compound, space group, functional, B_0 [GPa], lab value
Pt3Te2, P-3m1, r²SCAN, 33, -
CoMo, R-3m, r²SCAN, 228, -
Ti2BaAs2O, P4/mmm, LDA, 92, -
Zr5CuPb3, P63/mcm, r2SCAN+rVV10, 114, -
Ag3SrAs2, R-3m, r²SCAN, 45, -
AlCe3N, Pm-3m, GGA-PBEsol, 79, -
Ga2AuGd, Cmcm, r²SCAN, 97, -
Nd4BaSe6, Cmcm, r2SCAN+rVV10, 59, -
CsTaI6, C2/c, r2SCAN+rVV10, 14, -
AuMg3, P-3c1, r²SCAN, 64, -
LaAuS2, Pnnm, r²SCAN, 52, -
GaAu6Cu2, P4_2/mnm, r²SCAN, 150, -
Tc2Fe7, P-3m1, r²SCAN, 208, -
IrNi2Nb, Cmcm, r²SCAN, 261, -
AlZr4C2, Cmcm, r²SCAN, 152, -
Sb2TeS6, C2/m, r2SCAN+D4, 34, -
InTe5, Cm, r2SCAN+rVV10, 42, -
Al4Pt4Ho3, Immm, r2SCAN+rVV10, 133, -
VMo7S16, P-6m2, r2SCAN+rVV10, 59, -
Al7RhRu8O32, P-1, r²SCAN, 239, -
CsPrZnTe3, Cmcm, r²SCAN, 18, -
TaCu3, P4/mmm, r²SCAN, 179, -
merwinite (tricalcium magnesium disilicate), -, r²SCAN, 111, -
Fe4MnTi, F-43m, r²SCAN, 155, -
OsLuB2, Pnma, r²SCAN, 230, -
Sn3HgSbAs, P2_1/m, r2SCAN+rVV10, 54, -
Lu3Si4, Cmcm, r2SCAN+rVV10, 90, -
LiBeAs, P4/nmm, r²SCAN, 57, -
PtIr, R-3m, r²SCAN, 316, "Ir0.5Pt0.5 (fcc solid solution, Fm-3m): bulk modulus 321 GPa (300 K, synchrotron XRD in diamond anvil cell)"
Co2TiGa, Fm-3m, r²SCAN, 176, -
Pt2Ru, Immm, r²SCAN, 269, -
ErNaS2, I4_1/amd, r2SCAN+rVV10, 62, -